r²SCAN+rVV10 gives Cd$_{3}$Te$_{2}$S in P3m1, No. 156 a formation energy of -0.56 eV per atom.
DFT-r2SCAN predicts that Re$_{5}$B$_{6}$ in Cmmm, No. 65 has a formation energy of -0.01 eV per atom.
r²SCAN+rVV10 gives C40 TaGe$_{2}$ a formation energy of -0.24 eV per atom.
DFT-HSE06 predicts that Al$_{2}$BiAcO$_{6}$ in R3, No. 146 has a formation energy of -2.74 eV per atom.
DFT-HSE06 predicts that ZnBa$_{2}$TeO$_{6}$ in Fm$\bar{3}$m, No. 225 has a formation energy of -2.03 eV per atom.
r²SCAN+rVV10 predicts that Ga$_{13}$In$_{2}$Ni$_{12}$Hf in I$\bar{4}$m2, No. 119 has a formation energy of -0.34 eV per atom.
DFT-r2SCAN gives CaBAsO5 in P31 a formation energy of -2.37 eV per atom.
DFT-PBEsol predicts that La$_{4}$Ge$_{4}$O$_{5}$N$_{6}$ in P2$_{1}$3, No. 198 has a formation energy of -1.63 eV per atom.
DFT-r2SCAN gives FeNb$_{8}$Si$_{3}$ in P422, No. 89 a formation energy of -0.47 eV per atom.
DFT-r2SCAN predicts that Mg3WN4 in Pnma has a formation energy of -1.05 eV per atom.
DFT-PBEsol gives BaThB$_{2}$O$_{6}$ in R$\bar{3}$, No. 148 a formation energy of -3.06 eV per atom.
DFT-HSE06 predicts that Sc2(CN2)3 in R-3c has a formation energy of -0.78 eV per atom.
DFT (LDA) predicts that GaSnTaO6 in P42nm has a formation energy of -2.48 eV per atom.
DFT-r2SCAN predicts that Pd$_{5}$AcSi in P4/mmm, No. 123 has a formation energy of -0.69 eV per atom.
DFT-r2SCAN gives KAlSi in P63/mmc a formation energy of -0.11 eV per atom.
When ZrTe2 (P-3m1) is measured, the formation enthalpy is -294.1 kJ/mol (powder, 298.15 K, fluorine combustion calorimetry). DFT-r2SCAN predicts that 1T-ZrTe$_{2}$ in P$\bar{3}$m1, No. 164 has a formation energy of -1.07 eV per atom.
DFT-r2SCAN predicts that ScTaO4 in C2/m has a formation energy of -3.45 eV per atom.
r²SCAN+rVV10 gives SrGeTe$_{2}$ in P4/mmm, No. 123 a formation energy of -0.89 eV per atom.
DFT-r2SCAN predicts that Ag$_{2}$CsI$_{3}$ in Cmcm, No. 63 has a formation energy of -0.79 eV per atom.
r²SCAN+rVV10 gives MgHfSe3 in R-3 a formation energy of -1.46 eV per atom.
DFT-r2SCAN gives Ni$_{12}$TaSi$_{3}$ in Im$\bar{3}$m, No. 229 a formation energy of -0.39 eV per atom.
B3LYP predicts that RhPt$_{7}$O$_{15}$Cl in R3, No. 146 has a formation energy of -0.42 eV per atom.
DFT-r2SCAN gives ordered Pt$_{2}$Ga$_{0.5}$Al$_{0.5}$Ge in Pm, No. 6 a formation energy of -0.69 eV per atom.
r²SCAN+rVV10 predicts that Sr$_{4}$GeTe$_{2}$ in Pnma, No. 62 (spin-paired calculation) has a formation energy of -1.33 eV per atom.
DFT-r2SCAN gives Hf$_{3}$GeO$_{18}$As$_{4}$ in Cm, No. 8 a formation energy of -2.22 eV per atom.
DFT-r2SCAN predicts that ordered Rb$_{1.5}$K$_{0.5}$PdTeO$_{5}$ in Pmmn, No. 59 has a formation energy of -1.32 eV per atom.
r²SCAN+rVV10 predicts that Ba$_{4}$GeTe$_{2}$ in Pbam, No. 55 has a formation energy of -1.44 eV per atom.
DFT-r2SCAN gives Al$_{20}$GaV$_{2}$ in Fd$\bar{3}$m, No. 227 a formation energy of -0.08 eV per atom.
DFT-r2SCAN predicts that Hf$_{3}$C$_{2}$S$_{2}$ in R$\bar{3}$m, No. 166 has a formation energy of -1.30 eV per atom.
revTPSS gives Pd5Pb3 in C2/c a formation energy of -0.26 eV per atom.
DFT-r2SCAN predicts that PbMgO3 in R-3 has a formation energy of -1.77 eV per atom.
DFT-r2SCAN gives CoTaB$_{3}$ in Cmcm, No. 63 a formation energy of -0.55 eV per atom.